r2SCAN+rVV10 gives CsSbH2Cl8 (P-1) a cell volume per atom of 25 Å^3/atom.
r2SCAN gives Ba5Sr5Mg2 (C2/m) a cell volume per atom of 54 Å^3/atom.
r2SCAN predicts that YbNi3Ga2 (P6/mmm) has a cell volume per atom of 15 Å^3/atom.
r2SCAN+U+rVV10 gives Co2(CO3)Cl2 (P21/m) a cell volume per atom of 14 Å^3/atom.
r2SCAN+U gives Rb2Ba2NpO6 (C2/m) a cell volume per atom of 22 Å^3/atom.
r2SCAN+rVV10 gives GdSbAt6 (C2) a cell volume per atom of 45 Å^3/atom.
Experiment gives GeBr4 (P21/c) a volume of 34.68 Å³/atom (93 K, diffraction). r2SCAN+rVV10 gives germanium(IV) bromide (P2_1/c) a cell volume per atom of 33 Å^3/atom.
r2SCAN gives ZrTiNb (C2/m) a cell volume per atom of 20 Å^3/atom.